Calculated properties

DFT-PBEsol predicts that PtCoOSe (space group R3m) has a volume of 13.5 Å3/atom.
DFT-PBEsol gives Mg4As2Se (space group No. 123) a volume of 22.6 Å3/atom.
MACE-MPA-0 (machine-learned potential) gives Al4Te2SeS (space group No. 6) (remark: without LO-TO splitting) a highest phonon wavenumber at q = 0 (without LO–TO splitting) of 379 cm⁻¹.
PBE0 gives LaTeCl (space group P4/nmm) (-1.2% uniaxial strain along [110]) a calculated bandgap of 1.76 eV.
Measurements on MnSeO4 (Cmcm) find an ordered moment of 4.76 μB (α, NiSO4 type, for Mn, 5 K, neutron diffraction). BLYP predicts that manganese(II) selenate (MnSeO4) (space group No. 63) (remark: not the ground state) has a max. atomic spin moment ms of 4.429 μB.
DFT (LDA) predicts that CaAuBi (space group No. 216) has a calculated bandgap of 0.00 eV.
PET-OMat-S (machine-learned potential) gives InAl7N8 (space group Cm) a volume of 11.2 Å3/atom.
mBJ predicts that ZnSnO2 (space group No. 129) has a CBM effective mass of 0.37 mₑ.
PET-OMat-S (machine-learned potential) gives InB5P6 (space group No. 8) a volume of 13.8 Å3/atom.
Experimentally, IrO2 (P42/mnm) has a volume of 10.68 Å³/atom (diffraction). DFT-PBEsol predicts that rutile-type iridium dioxide has a volume of 10.5 Å3/atom.
HSE06@PBE gives LaYAl2O6 (space group No. 44) a calculated bandgap of 6.13 eV.
DFT-PBEsol gives an atomically thin sheet of BiAs2SbSe3Te3 (remark: doubtful) a CBM depth below vacuum of 4.69 eV.